Formula	Space group	System	Method	Result	expt.
MgCd2ZnTe4	Cm	(001) biaxial strain, ε = +2%	DFT (PBE)	lattice parameter a 15.51 Å; unit cell dimension b 4.672 Å; lattice constant c 7.825 Å; D_calc 4.928 g/cc; avg. NN distance rNN 2.784 Å; min. Cd–1NN distance 2.852 Å	-
La2NP	R-3m	(0001) biaxial strain, ε = -0.5%	PET-OMAD-S (machine-learned potential)	average volume per atom 22.2 Å^3/atom	-
hexagonal zinc selenide	-	-	DFT (PBE)	C33 111.8 GPa; C44 22.62 GPa; polycrystalline Poisson's ratio ν (Hill average) 0.296; polycrystalline longitudinal sound velocity 4.275 km/s; polycrystalline transverse sound velocity 2.303 km/s; θD from the mean sound velocity 266.6 K	ZnSe (F-43m): Poisson's ratio = 0.28 (polycrystal, CVD), longitudinal speed of sound = 4.58 km/s, transverse speed of sound = 2.46 km/s; ZnSe (zincblende, F-43m): Debye temperature = 271 K (calorimetric, low-temperature limit)
Al2SbAs	P-4m2	P-4m2 order	PET-OMAD-S+D3(BJ) (machine-learned potential)	average volume per atom 25.1 Å^3/atom	-
Ti2Cl3Br3	-	sheet	DFT-LDA	lowest zone-centre optic mode frequency (negative when imaginary) -48.37 1/cm	-
Sn2HgSeTe2	P3m1	-	PET-OMat-S (machine-learned potential)	average volume per atom 29.8 Å^3/atom	-
Pb2MnS3	C2/m	(100) biaxial strain, ε = +1.6%	MACE-MPA-0 (machine-learned potential)	average volume per atom 23.8 Å^3/atom	-
Li8SnO6 (octalithium stannate)	P63cm	-	PET-MAD-S 1.6 (machine-learned potential)	C44 50.17 GPa; polycrystalline Poisson's ratio ν (Hill average) 0.261; polycrystalline longitudinal sound velocity 6.636 km/s; polycrystalline transverse sound velocity 3.775 km/s; θD from the mean sound velocity 582.6 K	-
GaAl2BN4	P-6m2	-	PBE+D3(BJ)	average volume per atom 12.0 Å^3/atom	-
Li2Be2CTe	P4mm	under 10 GPa	PW91	N(E) within ~0.2 eV of EF 0.172 states/eV per atom	-
simple cubic Ge	Pm-3m	-	DFT (r2SCAN)	C44 17.32 GPa; polycrystalline Poisson's ratio ν (Hill average) 0.331; polycrystalline longitudinal sound velocity 4.391 km/s; polycrystalline transverse sound velocity 2.206 km/s; θD from the mean sound velocity 275.4 K	Ge (Fd-3m): Poisson's ratio = 0.207 (isotropic average of measured elastic constants), longitudinal speed of sound = 5400 m/s, or 5.4 km/s, transverse speed of sound = 3.1 km/s (293 K); Ge (phase not stated): Debye temperature = 374 K (low-temperature value)
ordered Ti0.5Zr0.5N	P4/mmm	under 4 GPa	DFT (PBE)	lowest zone-centre optic mode frequency (negative when imaginary) 221.1 1/cm	-
Li2HgGeO4	C2221	ε_[010] = +1.5%, uniaxial	DFT (PBEsol)	lattice parameter a 7.508 Å; unit cell dimension b 8.386 Å; lattice constant c 6.430 Å; D_calc 5.760 g/cc; avg. NN distance rNN 1.872 Å; min. Hg–1NN distance 2.204 Å	-
FeCo2Pd4	R-3m	-	DFT (PBEsol)	N(E) within ~0.2 eV of EF 1.024 states/eV per atom; degree of spin polarisation around EF -71.20 %; maximum spin magnetic moment on a single atom 2.869 Bohr magnetons	-
β-silicon nitride	-	-	PET-OMAD-S (machine-learned potential)	formation energy from the elements -1.25 eV atom⁻¹	formation enthalpy = -828 kJ/mol (powder, 298.15 K, fluorine combustion calorimetry)
ordered AlP0.5As0.5	P3m1	-	PBE0	computed Eg 3.09 eV	-